Simulation summary

Cd2ZnTe3(100) surface [Imm2, No. 44], 4.5 Å thin film | PBE | electron affinity: 3.01 eV
barium dichloride (BaCl2), thin (001)-oriented layer, ca. 9 Å thick, outermost chlorine exchanged for iodine | LDA | electron affinity: 2.51 eV
ferroelectric LN(11-20) surface, 7.7 Å thin film | r²SCAN | electron affinity: 4.13 eV [expt.: LiNbO3 (R3c): electron affinity 1.5 eV]
zinc-blende AlP [F-43m], (110) surface, 15.5 Å film | r²SCAN | electron affinity: 4.47 eV
fluorite cadmium(II) fluoride(110) surface, 21.0 Å thin film | PBEsol | electron affinity: 4.60 eV [expt.: CdF2 (fluorite, Fm-3m): electron affinity 4 eV (single crystal, photoemission yield)]
cubic rubidium sulphide(111) surface, 4.5 Å thin film | r²SCAN | electron affinity: 0.86 eV
AlGa2P3(100) surface [Cmc21, No. 36], 11.6 Å thin film | rSCAN | electron affinity: 3.88 eV
Cd2HgSeTe2(11-20) surface [P3m1, No. 156], 6.8 Å thin film | PBEsol | electron affinity: 4.06 eV
zinc-blende SnC [F-43m], (110) surface, 3.6 Å film, hydrogen-capped | HSE06+D3(BJ) | electron affinity: 1.57 eV
Ag2IBr [P4/nmm], (100) surface, 8.6 Å film | PBEsol+D3(BJ) | electron affinity: 4.37 eV
ZrS2 [P21/c], (001) surface, 9.3 Å film | PBEsol | electron affinity: 4.34 eV
Sb4S3Te3 [Cm, No. 8], isolated sheet, 1L nanosheet | vdW-DF-C09 (remark: doubtful) | electron affinity: 4.09 eV
Zn2SeTe(11-20) surface [P3m1, No. 156], 4.1 Å thin film | PW91 | electron affinity: 2.83 eV
zinc-blende GaP [F-43m], (110) surface, 9.6 Å film | RPBE | electron affinity: 4.12 eV [expt.: electron affinity 3.74 eV ((110) face, photoemission ionisation energy less the band gap)]
zirconium titanate (ZrTiO4) [I-4m2, No. 119], (100) facet, 5.8 Å thin film | HSE06 | electron affinity: 3.45 eV
TiSSe [P-3m1, No. 164], isolated sheet, number of layers: 2 | LDA | electron affinity: 6.16 eV
Pb3S2Se(11-20) surface [P-3m1, No. 164], 8.4 Å thin film | rev-vdW-DF2 | electron affinity: 3.43 eV
Mg2CdZnO4(11-20) surface [R3m, No. 160], 7.8 Å thin film | PBE | electron affinity: 4.50 eV
carborundum (SiC) [P-6m2, No. 187], isolated sheet, number of layers: 4 | rev-vdW-DF2 (remark: doubtful) | electron affinity: 3.64 eV [expt.: SiC (4H, P63mc): electron affinity 3.1 eV]
Cu2InAlO4(11-20) surface [R-3m, No. 166], 7.7 Å thin film | PBE | electron affinity: 4.18 eV
PbSnS2(010) surface [Amm2, No. 38], 4.1 Å thin film | rVV10 | electron affinity: 3.85 eV
wurtzite AlN [P63mc], (11-20) surface, 9.4 Å film | LDA | electron affinity: 3.19 eV [expt.: AlN (P63mc): electron affinity 1.9 eV]
α-germanium monotelluride(11-20) surface [R3m, No. 160], 4.2 Å thin film | PBE | electron affinity: 4.07 eV [expt.: GeTe (R3m): electron affinity 4.2 eV (2e+20 carriers per cm³, from Al-Al2O3-GeTe junction, tunnelling)]
MgZn3O4(010) surface [Amm2, No. 38], 7.9 Å thin film | WC | electron affinity: 5.85 eV